DFT results

## β-PbO₂, -2% axial strain in the [001] direction
PW91 results
remark: without LO-TO splitting
highest zone-center phonon: 572 cm⁻¹
measured: unstrained PbO2 (P42/mnm): highest zone-centre phonon = 653 cm⁻¹ (Raman)

## Sn₂Si₃ (No. 8), +2% (001) biaxial strain, out-of-plane dimension fixed
r2SCAN results
energy relative to the unstrained cell: 9.865 meV/atom
mean in-plane stress, positive in tension: 3.008 GPa

## MgZnO₂ (No. 26), +2% axial strain in the [100] direction
r2SCAN+D3(BJ) results
volume: 11.7 Å³ per atom

## Ca2SbVO6 (P21/c)
PBE results
mean distance from the Sb site to its 4 nearest neighbours: 2.043 Å